Calculated properties

Calculations on Nb2SiN in P4/mmm with PBE yield a density of states within about 0.4 eV of the Fermi level of 0.599 states/eV per atom.
In experiments on PtTe (R-3m), the volume is 22.65 Å³/atom (diffraction). Calculations on the platinum telluride PtTe in R-3m with PBE yield a volume of 24 Å³ per atom.
With PBEsol, we obtain for the (11-20) surface of Zn2STe in R3m (8.1 Å film) an electron affinity of 3.6 eV.
With PBE+D3(BJ), we obtain for a neutral K vacancy (V_K) (site 2 of 2) in potassium sodium chloride K4NaCl5 in C2/m (30-atom cell) a net spin moment of the cell of 0.990 μB and a largest spin moment on one atom of 0.100 μB.
Calculations on a neutral Cl vacancy (V_Cl) in Rb2SbCl6 in Fm-3m (36-atom cell, from the pure elements) with LDA (remark: doubtful: it includes the strain energy of another functional's geometry) yield a defect formation energy of 1.3 eV.
Calculations on SnGeO2 in P4/nmm with LDA yield a calculated widest gap near the Fermi level of 0.718 eV and a calculated gap between filled and empty levels of 0.718 eV.
With PET-OMat-S (machine-learned potential), we obtain for the La-Th-Ir-Cd compound LaTh2Ir3Cd3 in Amm2 a shear modulus (Hill average) of 30.56 GPa, a Young's modulus (Hill average) of 83.78 GPa, a highest zone-centre vibration of the computed cell of 166.0 cm⁻¹, an energy of mixing from ThIrCd and LaIrCd in the P-62m structure of -8.457 meV/atom, a Poisson's ratio (Hill average) of 0.371 and a longitudinal speed of sound in a polycrystal of 3.495 km/s.
With PBE0@PBE, we obtain for a nanosheet of Sn2SSe3 in Pm (1 layer) a calculated smallest direct gap of 2.246 eV.
Calculations on the vanadium niobium oxide VNbO4 in I41md with WC yield a net moment of 0.3 μB per atom.
With PBE, we obtain for a neutral Sn-on-Pt antisite defect (Sn_Pt) in fluorite-type PtSn2 (24-atom cell) (remark: doubtful) a density of states within about 0.4 eV of the Fermi level of 0.486 states/eV per atom.
With PBE, we obtain for the magnesium zinc cadmium sulfide Mg3ZnCd4S8 in Pm (remark: doubtful: it includes the strain energy of another functional's geometry) an energy of mixing from Mg3Zn5S8 and Mg3Cd5S8 in the Pm structure of 7.185 meV/atom.
Calculations on a ZrSiC2(11-20) slab in R3m (9.9 Å film) with PBE+rVV10L yield an electron affinity of 2.9 eV.